Computed values

DFT (PBE) run on orthorhombic intermetallic AuHgPb8 (C222), ε_biax = +3% in the (010) plane finished: average volume per atom = 32 Å³ per atom
DFT-LDA run on MgHgS2 (R3m), -2.4% uniaxial strain along [11-20] finished: cell length a = 4.077 Å, length of lattice vector c = 19.69 Å, crystal density = 5.178 g/cc, average nearest-neighbour interatomic distance = 2.445 Å, shortest S–neighbor distance in the first coordination shell = 2.424 Å, largest S–ligand distance in the first coordination shell = 2.517 Å
DFT (PBE) run on CuAu-type In0.5Ga0.5P finished: average electron effective mass = 0.07 mₑ; vs measured: In0.5Ga0.5P (alloy, F-43m): electron mass 0.092 m_e (film, optically detected cyclotron resonance)
PBE+U run on tetragonal ordered ZnS0.5Se0.5 (P-4m2) finished: calculated direct band gap = 1.760 eV
SevenNet-l3i5 (machine-learned potential) run on FeCoNi2B2 (Fmm2), +2.4% uniaxial strain along [010] finished: average volume per atom = 9 Å³ per atom
PBEsol+D3(BJ) run on tetragonal rubidium thallium oxide (RbTlO) (P4/nmm) (remark: doubtful: it includes the strain energy of another functional's geometry) finished: formation enthalpy = -0.8 eV/atom
DFT (PBE) run on zinc-blende ZnSe (F-43m) finished: bulk elastic modulus = 57 GPa; vs measured: bulk modulus 62 GPa (zincblende, ultrasonic)
DFT (r2SCAN) run on ThGa (Cmcm) finished: bulk elastic modulus = 81 GPa
LCBOP (force field) run on carbon (C), two-dimensional structure, uniaxially strained in-plane by +2%, normal to a shortest lattice vector (remark: without LO-TO splitting) finished: highest optical phonon frequency at Γ = 1491 1/cm
r²SCAN+D3(BJ) run on monoclinic ordered AlSe0.875S0.125 (Pm) (remark: doubtful) finished: average electron effective mass = 0.48 mₑ
DFT (r2SCAN) run on HfAl (P4/mmm) finished: Debye temperature from elastic wave velocities = 346.3 K
hybrid DFT (HSE06) run on orthorhombic ordered Ga0.5Al0.5P0.5Sb0.5 (Pmm2) (remark: doubtful: the step to a band edge, which was taken from another method's bands, may not hold here) finished: calculated electronic band gap = 1.0 eV
PBE+U run on Mg2FeNbO6 (P21/m) finished: average volume per atom = 11 Å³ per atom
optB88-vdW run on orthorhombic ordered W0.5Mo0.5Se2 (Pmma) finished: harmonic mean of the directional hole effective masses = 0.979 mₑ
DFT (PBEsol) run on A15 Nb3Rh finished: N(E) within ~0.2 eV of EF = 0.770 states/eV per atom
DFT (r2SCAN) run on Os (P63/mmc) finished: ⟨vF⟩ = 8.152 10⁵ m/s, Tm = 3126 K; vs measured: melting point 3318 K (hexagonal)
hybrid DFT (HSE06) run on wurtzite AlN (P63mc) finished: calculated direct band gap = 5.712 eV; vs measured: band gap 6.2 eV (wurtzite, 300 K, direct)
PBE+U run on monoclinic CdFeSi2O6 (C2/c) finished: average volume per atom = 12 Å³ per atom
hybrid DFT (HSE06) run on tetragonal lead tin titanium oxide (Pb2SnTiO6) (P4/mmm) finished: calculated direct band gap = 3.048 eV
PET-OMAD-S (machine-learned potential) run on W3Mo (P2/m) finished: average volume per atom = 16 Å³ per atom
rev-vdW-DF2 run on rhombohedral FePC (R-3m) finished: calculated electronic band gap = 0.0 eV
PBE+D3(BJ) run on rhombohedral gold aluminum iodide (AuAlI4) (R-3m), 2 GPa finished: relative volume change = -6.119 %
DFT (PBE) run on n = 2 Ruddlesden–Popper Sr3Ti2O7 finished: harmonic mean of the directional hole effective masses = 1.434 mₑ
PET-OMat-S (machine-learned potential) run on LaPd2 (P6/mmm), +2% biaxial strain in the (0001) plane finished: average volume per atom = 23 Å³ per atom
rev-vdW-DF2 run on monoclinic ordered GeS0.25Se0.5Te0.25 (Pm), uniaxial strain ε = +1.5% along [010] finished: largest Ge–ligand distance in the first coordination shell = 2.793 Å, mean transverse strain ε_trans = -0.624 %
PBE+D3(BJ) run on rhombohedral lead tin phosphide (PbSnP2) (R3m), ε_biax = +4.5% in the (0001) plane finished: direction-averaged in-plane stress σip (positive for tension) = 3.118 GPa
DFT (PBEsol) run on orthorhombic intermetallic Cd5Al3 (Amm2), (001) plane strained biaxially by -1.5%, remaining dimensions unchanged finished: calculated electronic band gap = 0.0 eV
DFT (PBE) run on tetragonal strontium magnesium vanadium oxide (SrMgVO4) (I4mm), 10 GPa finished: total magnetic moment per atom = 0.1 Bohr magnetons per atom
DFT (r2SCAN) run on tetragonal thallium yttrium telluride (TlYTe2) (I4/mcm) finished: average volume per atom = 36 Å³ per atom
DFT (PBE) run on orthorhombic intermetallic CuCoNi2Al4 (Pmmm) finished: calculated electronic band gap = 0.0 eV
rev-vdW-DF2 run on rock-salt zirconium(III) nitride finished: average volume per atom = 12 Å³ per atom; vs measured: volume 11.99 Å³/atom (diffraction)
DFT-LDA run on trigonal ordered In0.25Ga0.75S (P3m1) finished: calculated electronic band gap = 1.2 eV